Simulation summary

1. Zr2CoCuGe2 in Pmc21, (010) surface: r2SCAN+rVV10 E_vac − EF 3.45 eV
2. D024 HfPt3: r2SCAN meta-GGA average volume per atom 16.1 Å3/atom [measured: volume = 15.83 Å³/atom (diffraction)]